Simulation summary

Q: What does Stillinger-Weber (force field) give for Cd3HgTe2S2 in Cm?
A: The isotropic shear modulus μ (Hill approximation) is 23.72 GPa, the E_Hill is 61.60 GPa, the largest normal-mode wavenumber at the simulation cell's Brillouin-zone center is 347.4 cm-1, the mixing energy relative to Cd3HgTe4 and Cd3HgS4 in the Cm structure is 47.40 meV atom⁻¹, the Hill-averaged Poisson ratio is 0.298 and the longitudinal acoustic velocity (polycrystalline average) is 3.675 km/s.

Q: What does optB88-vdW give for TaNbWSe4S2 in Cm (remark: doubtful: it includes the strain energy of another functional's geometry)?
A: The mixing energy relative to TaNbWS6 and TaNbWSe6 in the Cm structure is -2.437 meV atom⁻¹.

Q: What does WC give for W-site Ta (site 1 of 3) in ordered W0.75Mo0.25O3 in P4 (1 in 6) (remark: doubtful: it includes the strain energy of another functional's geometry)?
A: The substitution energy E_sub is -0.48 eV.

Q: What does DFT (LDA) give for a GeSi2N4(010) slab in P21/m (4.5 Å film)?
A: The VBM depth below vacuum is 6.05 eV.

Q: What does DFT (PBEsol) give for Hf8C5 in R-3m (remark: doubtful: the average over energy may be far from the value at the Fermi level itself, and can even change the other way)?
A: The D(E) averaged from about 0.4 eV below to about 0.4 eV above E_F is 0.391 states/eV per atom.

Task: estimate the HSE06@PBE result for a two-dimensional structure of ordered W0.5Mo0.5Te2 in C2/m (2 layers).
Answer: conduction band minimum below the vacuum level 3.38 eV

Task: estimate the DFT (PBEsol) result for ordered In0.4Al0.6As in I-4m2.
Answer: average volume per atom 24.9 A^3/atom

Task: estimate the rev-vdW-DF2 result for Se-site P in MoSeTe in P-3m1 (1 in 8).
Answer: unit cell dimension a 3.422 Å, unit cell dimension c 13.38 Å, ⟨d⟩ from the doped site to its 3 NNs 2.411 Å and per-atom volume change ΔV/V_0 -1.085 %

Task: estimate the DFT (PBE) result for a (100) slab of HfO2 (hafnium oxide) (about 10 Å thick).
Answer: conduction band minimum below the vacuum level 3.51 eV

Q: What does DFT (r2SCAN) give for a (010) slab of CuSe2 (copper diselenide) in Pnnm (12.2 Å film) (remark: doubtful: it includes the strain energy of another functional's geometry)?
A: The surface energy per unit area is 0.20 J/m2.

Task: estimate the DFT (PBE) result for a neutral C interstitial in rock-salt BaTe in Fm-3m (32-atom cell).
Answer: total spin moment per cell 2 Bohr magnetons

Task: estimate the hybrid DFT (HSE06) result for neutral Si on the Ge site in ordered Mg2Si0.25Ge0.75 in Pm-3m (24-atom cell).
Answer: calculated width of the largest electronic gap close to E_F 0.468 eV and calculated ε(lowest unoccupied) − ε(highest occupied) 0.468 eV

Q: What does DFT (r2SCAN) give for a Mo3CrN4(11-20) slab in P-6m2 (4.2 Å film) (remark: doubtful)?
A: The surface energy per unit area is 2.49 J/m2.

Q: What does AM05 give for the (100) surface of GaAl2P2N in Imm2 (3.6 Å film)?
A: The calculated lowest direct band-gap energy E_dir is 1.282 eV.

Task: estimate the DFT (r2SCAN) result for Ti3Mo3Al2C4 in P3m1.
Answer: unit cell dimension a 3.012 Å and unit cell dimension c 18.63 Å

Q: What does DFT (PBEsol) give for Lu2O3 (lutetium oxide) in R-3c?
A: The single-crystal elastic constant C44 is 75.26 GPa, the Hill-averaged Poisson ratio is 0.304, the longitudinal acoustic velocity (polycrystalline average) is 5.126 km/s, the polycrystalline transverse sound velocity is 2.718 km/s and the θ_D^el is 380.5 K.
In experiments on Lu2O3 (Ia-3), the Poisson's ratio is 0.287 (293 K). In experiments on Lu2O3 (Mn2O3 type, Ia-3), the longitudinal speed of sound is 5.073 km/s (polycrystal, 293 K, 96% dense, resonance), the transverse speed of sound is 2.772 km/s (polycrystal, 293 K, 96% dense, resonance) and the Debye temperature is 376.1 K (polycrystal, 293 K, from elastic constants, 96% dense).

Q: What does DFT (PBE) give for the (110) surface of Sc4AlN5 in I4/mmm (4.5 Å film)?
A: The surface energy per unit area is 1.07 J/m2.

Task: estimate the DFT (PBEsol) result for Ti-site W (11-fold site) in Ti2Pd3Si2 in R3m (1 in 8).
Answer: D(E) averaged from about 0.4 eV below to about 0.4 eV above E_F 0.562 states/eV per atom

Task: estimate the DFT (PBE) result for SrPb2MgNb2O9 in P-3m1.
Answer: electron effective mass m* 0.68 m_e

Task: estimate the DFT (r2SCAN) result for neutral Co on the Hf site in HfCoNiSi2 in C2/m (30-atom cell).
Answer: D(E) averaged from about 0.4 eV below to about 0.4 eV above E_F 0.489 states/eV per atom, spin polarisation near the Fermi level 5.89 %, total spin moment per cell 5.942 Bohr magnetons and highest spin moment of any atom 1.294 Bohr magnetons

Task: estimate the PET-MAD-S 1.6 (machine-learned potential) result for cubic potassium antimonide in Fm-3m.
Answer: average volume per atom 37.4 A^3/atom
Experimentally, it has a volume of 38.29 Å³/atom (diffraction).

Q: What does PBE0@PBE give for Cd6S5Se in P3m1?
A: The calculated width of the largest electronic gap close to E_F is 2.385 eV and the calculated ε(lowest unoccupied) − ε(highest occupied) is 2.385 eV.

Task: estimate the DFT (r2SCAN) result for ordered Si1.25Ge1.75N4 in P1 (remark: doubtful: it includes the strain energy of another functional's geometry).
Answer: E_form -0.65 eV atom⁻¹

Task: estimate the DFT (PBE) result for BeZnSe2 in R3m.
Answer: calculated width of the largest electronic gap close to E_F 2.277 eV and calculated ε(lowest unoccupied) − ε(highest occupied) 2.277 eV

Task: estimate the DFT (PBEsol) result for an ordered Hf0.5Zr0.5O2(010) slab in Pmmn (5.4 Å film).
Answer: conduction band minimum below the vacuum level 2.19 eV

Q: What does DFT (PBE) give for a (010) slab of CaZrSi2 (about 8 Å thick (on the ordered crystal's own axes), with Mg for the outermost Ca)?
A: The average distance from each atom to its closest neighbor is 2.613 Å, the separation of the outermost nuclei along the surface normal is 6.486 Å and the nearest-neighbour separation between a substitutional atom and the host film is 2.838 Å.

Q: What does DFT (PBEsol) give for a RbZrFeAs2(100) slab in I-4m2 (4.2 Å film) (remark: doubtful)?
A: The film thickness t from the outermost nuclear positions is 5.230 Å.

Task: estimate the PW91 result for Sn2GeSi21 in Cm (remark: doubtful: it includes the strain energy of another functional's geometry).
Answer: mixing energy relative to SnSi7 and GeSi7 in the Cm structure -1.612 meV atom⁻¹

Q: What does DFT (PBE) give for Se-site Bi in Cu2AlGaSe4 in I-4 (1 in 16) (remark: doubtful)?
A: The total spin moment per cell is 0.107 Bohr magnetons and the highest spin moment of any atom is 0.016 Bohr magnetons.

Task: estimate the HSE06@PBE result for the (11-20) surface of CdZnS2 in R3m (5.9 Å film).
Answer: calculated bandgap 3.03 eV

Task: estimate the DFT (PBE) result for the (10-10) surface of delta′-NbN in P63/mmc (5.2 Å film).
Answer: average distance from each atom to its closest neighbor 2.132 Å, film thickness t from the outermost nuclear positions 3.785 Å and minimum atomic pair distance r_min 2.116 Å

Task: estimate the DFT (PBE) result for a MoReS2Te2(110) slab in Imm2 (15.3 Å film).
Answer: D(E) averaged from about 0.2 eV below to about 0.2 eV above E_F 0.324 states/eV per atom